TiSSe, 2D sheet
functional: LDA
work function: 5.7 eV

monoclinic HfZrNi2Si4 in Pm, +0.75% biaxial strain in the (001) plane
functional: PBE
density of states within about 0.2 eV of the Fermi level: 0.293 states/eV per atom

orthorhombic In2GaP3 in Imm2
functional: HSEsol
computed smallest direct gap: 1.371 eV

tetragonal GaB2P3 in I-4m2
functional: PBEsol
lowest optical phonon at the zone centre (negative if imaginary): 135.5 cm⁻¹

monoclinic ScYN2 in C2/m
functional: PBE
remark: doubtful: it includes the strain energy of another functional's geometry
energy of formation: -1.8 eV per atom

tetragonal lead titanium oxide, +3% biaxial strain in the (001) plane, other dimensions held
functional: SCAN
energy relative to the unstrained cell: 25.30 meV/atom
mean in-plane stress, positive in tension: 9.809 GPa

tetragonal CsKSn2Cl6 in P4/mmm
functional: PET-OMat-S (machine-learned potential)
lowest optical phonon at the zone centre (negative if imaginary): -52.14 cm⁻¹

MnCoNi2 in Pmmm, -0.5% uniaxial strain along [100]
functional: SevenNet-0 (machine-learned potential)
volume: 11 Å³ per atom

trigonal In3GaTe2S2 in P3m1, +1.5% biaxial strain in the (0001) plane, other dimensions held
functional: optB88-vdW
energy relative to the unstrained cell: 3.537 meV/atom
mean in-plane stress, positive in tension: 1.143 GPa

trigonal TiNbC in P3m1
functional: SevenNet-0 (machine-learned potential)
shear modulus (Hill average): 67.02 GPa
Young's modulus (Hill average): 177.6 GPa
elastic constant C11: 314.1 GPa
elastic constant C12: 114.6 GPa
elastic constant C13: 102.8 GPa
elastic constant C33: 263.1 GPa

SnSi3O8 in C2/m
functional: PET-OMat-S (machine-learned potential)
volume: 9 Å³ per atom

rhombohedral TiSn3S8 in R-3m
functional: r2SCAN
lattice constant a: 7.371 Å
lattice constant c: 17.48 Å
density: 3.999 g/cm³
mean distance to the nearest neighbour: 2.511 Å

orthorhombic SnSi2O6 in C222, -1% uniaxial strain along [010]
functional: LDA
computed smallest direct gap: 3.373 eV

Pd3CoSe2Te2 in P3m1, +1.2% biaxial strain in the (0001) plane
functional: r2SCAN+rVV10
remark: doubtful
density of states within about 0.2 eV of the Fermi level: 0.686 states/eV per atom

cubic Al4SbP3 in P-43m, +2% uniaxial strain along [001], other dimensions held
functional: AM05
energy relative to the unstrained cell: 3.036 meV/atom
uniaxial stress, positive in tension: 2.206 GPa

monoclinic LiAuS2 in C2/c
functional: PBE+D4
remark: doubtful: it relaxed to a cell whose proportions differ from the given one's by over 8%
volume: 18 Å³ per atom

rock-salt titanium mononitride in Fm-3m
functional: CHGNet 0.3.0 (machine-learned potential)
shear modulus (Hill average): 73.67 GPa
Young's modulus (Hill average): 201.4 GPa
elastic constant C11: 389.9 GPa
elastic constant C12: 182.8 GPa
elastic constant C44: 58.51 GPa
Poisson's ratio (Hill average): 0.367
experimental value: shear modulus 176.2 GPa, Young's modulus 345 GPa, C11 625 GPa (cubic), C12 165 GPa (cubic), C44 163 GPa (cubic), Poisson's ratio 0.25

monoclinic CuGaI4 in P2/m
functional: PBE+D3(BJ)
remark: without LO-TO splitting
top optical phonon: 153 cm⁻¹

trigonal Sn4S3Se3Te2 in P3m1, on the lattice of Mo4S3Se3Te2
functional: optB88-vdW
computed band gap: 0.0 eV

hexagonal TaCu in P-6m2
functional: PET-OMat-S (machine-learned potential)
remark: without LO-TO splitting
top optical phonon: 214 cm⁻¹

rhombohedral bismuth chromite in R32, -2% uniaxial strain along [0001]
functional: PBE+U
net moment: 0.6 μB per atom
experimental value: unstrained BiCrO3 (C2/c): saturation moment per atom 0.01 μB (in a saturating field, approximate weak net moment of antiferromagnet, below 120 K)

Ta2V3CN4 in I4/mmm
functional: PET-MAD-S 1.6 (machine-learned potential)
lowest optical phonon at the zone centre (negative if imaginary): 35.65 cm⁻¹

orthorhombic dicobalt germanide in Pnma, -1.5% uniaxial strain along [100]
functional: PET-OMat-S (machine-learned potential)
energy relative to the unstrained cell: 1.839 meV/atom
uniaxial stress, positive in tension: -3.467 GPa

rhombohedral caesium hexafluorobismuthate in R-3
functional: PBE
volume: 21 Å³ per atom
experimental value: volume 18.78 Å³/atom (diffraction)